First-principles data

Pb<sub>7</sub>SSe<sub>4</sub>Te<sub>2</sub> [R-3m, rhombohedral] by PBEsol (remark: doubtful) => reciprocal of the direction-averaged inverse hole effective mass 0.106 m_e
C<sub>16</sub>H<sub>20</sub>S<sub>2</sub> [P-1, triclinic], at 1 GPa by r2SCAN+D3(BJ) => calculated minimum direct energy gap 2.600 eV
La<sub>2</sub>Cu<sub>2</sub>O<sub>5</sub> (lanthanum copper oxide) [Pbam, orthorhombic], -1.2% (001) biaxial strain by HSE12s+SOC => N(E) within ~0.4 eV of E<sub>F</sub> 0.186 states/eV per atom
C10H10Au2Cl2N2O2 [P-1] by rVV10 => V/N 13 A^3/atom; vs experimental value: volume = 12.81 Å³/atom (150 K, diffraction)
L10 FePt [P4/mmm, tetragonal] by revTPSS => V/N 13 A^3/atom; vs experimental value: volume = 13.70 Å³/atom (diffraction)
Cs2PtF6 [P-3m1] by PBEsol => heat of formation -2.2 eV/atom
C<sub>4</sub>F<sub>6</sub> [R-3m, rhombohedral], at 1.5 GPa by HSE06+D3 (remark: doubtful) => reciprocal of the direction-averaged inverse hole effective mass 7.912 m_e
LuCu<sub>7</sub>O<sub>12</sub> (lutetium copper oxide) [Im-3, cubic] by PBEsol => N(E) within ~0.4 eV of E<sub>F</sub> 0.444 states/eV per atom
In<sub>3</sub>AlGaP<sub>2</sub>As<sub>3</sub> [Pm, monoclinic], -1.6% strain applied along the [001] axis by r2SCAN => V/N 25 A^3/atom
intermetallic Mg<sub>4</sub>Sc<sub>6</sub>HfZr [I4/mmm, tetragonal], +1% (001) biaxial strain by PBEsol => N(E) within ~0.4 eV of E<sub>F</sub> 1.123 states/eV per atom, E(ε) − E(0) 0.844 meV per atom, average in-plane stress (σ<sub>xx</sub> + σ<sub>yy</sub>)/2 (tensile > 0) 0.674 GPa
intermetallic WIrNi<sub>4</sub> [F-43m, cubic], -1% (001) biaxial strain by PBEsol => N(E) within ~0.2 eV of E<sub>F</sub> 1.038 states/eV per atom, E(ε) − E(0) 3.919 meV per atom, average in-plane stress (σ<sub>xx</sub> + σ<sub>yy</sub>)/2 (tensile > 0) -5.397 GPa
ZrNb<sub>2</sub>MoS<sub>8</sub> (zirconium niobium molybdenum sulfide) [P3m1, trigonal] by LDA => N(E) within ~0.4 eV of E<sub>F</sub> 0.467 states/eV per atom